Computed values

formula, symmetry, system, experiment, functional, remark, result
CO₂, "P4₂/mnm, No. 136", at 4 GPa, CO2 (Pa-3) at ambient pressure: Poisson's ratio 0.26 (80 K), LDA, -, C33 58.58 GPa; C44 24.13 GPa; Poisson's ratio (Voigt–Reuss–Hill average) 0.335
ordered Ta₀.₅Nb₀.₅Ru₂, "P3̄m1, No. 164", -, -, HSE06, -, density of states N(E) averaged over approximately E_F ± 0.4 eV 0.755 states/eV per atom
CaAu4Pt2, I4/mmm, -, -, PET-OMAD-S (machine-learned potential), without LO-TO splitting, ω_max(Γ) 197 cm^-1
Sn2PtSe6, C2/m, -2% biaxial strain in the (001) plane, -, LDA, -, theoretical minimum direct band gap 0.786 eV
tetragonal LaVO₄, "I4₁/amd, No. 141", -, "LaVO4 (monoclinic monazite, P21/c): band gap 3.4 eV (powder, 300 K, diffuse reflectance)", EV93, -, theoretical band-gap energy 3.34 eV
strontium cadmium arsenide (SrCd₂As₂), "P3̄m1, No. 164", -0.8% uniaxial strain along [0001], -, LDA, -, lowest zone-centre optic mode frequency (negative when imaginary) 62.96 cm^-1
cobalt platinum nickel silicide (CoPtNi₂Si₄), "Amm2, No. 38", Amm2 order with 50% unlike pairs, -, SevenNet-0 (machine-learned potential), doubtful: it relaxed to a cell whose proportions differ from the given one's by over 8%, volume per atom 12.3 Å3/atom
ordered Mg₀.₂₅Hg₀.₇₅S, "R3m, No. 160", "+2.4% biaxial strain in the (0001) plane, other dimensions held", -, M06-SX, -, theoretical band-gap energy 1.00 eV
Sr2CoPt3Si4, P-4m2, -, -, r2SCAN, -, formation energy from the elements -0.85 eV atom⁻¹
C₁₆H₂₂Br₆F₂N₂Sn, "P1̄, No. 2", -, optical gap 2.58 eV, HSE06+D3(BJ), -, theoretical minimum direct band gap 3.317 eV
C40 CrSi₂, "P6₂22, No. 180", +0.5% uniaxial strain along [0001], unstrained CrSi2 (P6222): smallest direct gap 0.67 eV (optical absorption), GW (G₀W₀@PBE), -, theoretical minimum direct band gap 0.717 eV
silver titanium fluoride (Ag₃TiF₇), "Cm, No. 8", -, -, PET-OMat-S (machine-learned potential), -, volume per atom 15.5 Å3/atom
Cd4Sn3S2Te5, Cm, on the lattice of Pb4Sn3S2Te5, -, PBEsol, -, ⟨d_NN⟩ 2.769 Å; average Cd-site bond length (6 nearest neighbors) 3.106 Å
iron silver oxide (FeAgO₄), "I4̄, No. 82", -, -, PBEsol+DMFT, -, largest long-lived d-shell local moment in the paramagnetic state 0.842 μB; maximum equal-time d-shell moment 1.874 μB
CdAsP, "C2, No. 5", -, -, BEEF-vdW, -, volume per atom 25.1 Å3/atom
LuV₂ intermetallic, "P6/mmm, No. 191", on the lattice of UV2, -, HSE06, -, theoretical band-gap energy 0.00 eV
La2Ni3, Cmce, -, -, r2SCAN, -, largest Ni–ligand distance in the first coordination shell 2.497 Å
calcium cobalt copper silicide (CaCoCuSi₂), "I4̄m2, No. 119", -, -, r2SCAN, -, lattice parameter a 3.970 Å; cell parameter along the c axis 9.770 Å; mass per unit volume 4.717 g/cm3; ⟨d_NN⟩ 2.468 Å
Bi2FeAlO6, P4/mmm, -, -, MS0, doubtful, reflectance at 589 nm 31.81 %; refractive index n (λ = 589 nm) 3.513; imaginary part of the refractive index at 589 nm 0.489; refractive index n (λ = 193 nm) 2.157; imaginary part of the refractive index at 193 nm 2.022
Bi3SbSe2Te4, Pm, -, -, BEEF-vdW, -, median optical excitation energy 2.162 eV
Ru₂NiAl₃ intermetallic, "P4/mmm, No. 123", +1.6% uniaxial strain along [001], -, AM05, -, volume per atom 12.8 Å3/atom
calcium zinc oxide (CaZn₂O₃), "P3m1, No. 156", -, -, PET-OMat-S (machine-learned potential), -, volume per atom 14.1 Å3/atom
Sc2GeS, P3m1, -, -, r2SCAN, -, mass per unit volume 4.116 g/cm3; ⟨d_NN⟩ 2.667 Å; lattice parameter a 3.715 Å; cell parameter along the c axis 13.14 Å; average S-site bond length (6 nearest neighbors) 2.664 Å
Ba₂Sr₂Se₃Te, "I4/mmm, No. 139", at 4 GPa, -, HSE06, -, lattice parameter a 6.421 Å; cell parameter along the c axis 12.70 Å; mass per unit volume 5.165 g/cm3; ⟨d_NN⟩ 3.141 Å; shortest Ba–X distance (X in the first shell) 3.175 Å; largest Ba–ligand distance in the first coordination shell 3.211 Å
potassium chromium oxide (K₃CrO₈), "I4̄2m, No. 121", -, -, vdW-DF2, -, theoretical band-gap energy 1.62 eV
VPO₅, "P4/nmm, No. 129", -, -, TPSS, -, electron effective mass m* 2.02 m₀
RuCo₂GeSi₂, "Amm2, No. 38", -1% uniaxial strain along [001], -, r2SCAN, -, density of states N(E) averaged over approximately E_F ± 0.2 eV 0.229 states/eV per atom; spin polarization P close to the Fermi level 36.04 %; largest single-site spin moment (m_max) 1.035 μB; strain-induced change in total energy 0.745 meV/atom; applied uniaxial stress (σ > 0 for tension) -1.951 GPa
In₂Ga₂PSb₃, "R3̄m, No. 166", -, -, r2SCAN, -, C44 30.34 GPa; Poisson's ratio (Voigt–Reuss–Hill average) 0.317; longitudinal sound speed in the polycrystalline material 3.858 km/s; aggregate shear-wave velocity V_S 1.998 km/s; θ_D from the mean sound velocity 230.8 K
RhRu₅ intermetallic, "Cmmm, No. 65", -, -, HSE06, -, incompressibility 348 GPa
C₄H₆, "C2/m, No. 12", -1.5% biaxial strain in the (001) plane, -, HISS, doubtful, directionally averaged hole effective mass (harmonic mean) 1.190 m₀
titanium yttrium nitride (Ti₆Y₂N), "P3̄m1, No. 164", -, -, HSE06, -, lowest zone-centre optic mode frequency (negative when imaginary) 100.4 cm^-1
perovskite KZnF₃, "Pm3̄m, No. 221", -, volume 13.29 Å³/atom (diffraction), r2SCAN, -, volume per atom 13.3 Å3/atom